[HSEsol] tetragonal Cs3 F7 Mn1 (#127): calculated minimum direct energy gap = 4.40 eV, density = 4.59 g/cc, E_hull (compound itself excluded from the hull) = 2 meV atom⁻¹
[DFT-HSE06] CoAsS (Pca21): calculated minimum direct energy gap = 2.13 eV
[DFT-HSE06] FeZrSbO6 (P312): calculated minimum direct energy gap = 3.57 eV
[DFT-HSE06] monoclinic Cu2 S2 Se2 Si1 Zn1 (#5): calculated minimum direct energy gap = 2.06 eV
[r2SCAN0] cubic Lu2 Mg1 S4 (#227): calculated minimum direct energy gap = 3.89 eV, calculated band-gap energy (incl. SOC) = 3.83 eV, density = 5.08 g/cc, E_hull (compound itself excluded from the hull) = -15 meV atom⁻¹
[DFT-HSE06] tetragonal Bi1 K1 Mg1 (#129): calculated minimum direct energy gap = 0.98 eV; vs experimental value: band gap = 0.02 eV (single crystal, 5.2 K, scanning tunnelling spectroscopy)
[DFT-HSE06] Ta2Mo2O11 (R-3m): calculated minimum direct energy gap = 4.06 eV, calculated band-gap energy (incl. SOC) = 3.94 eV
[DFT-HSE06] monoclinic Cl6 Nb1 Rb1 (#15): calculated minimum direct energy gap = 3.31 eV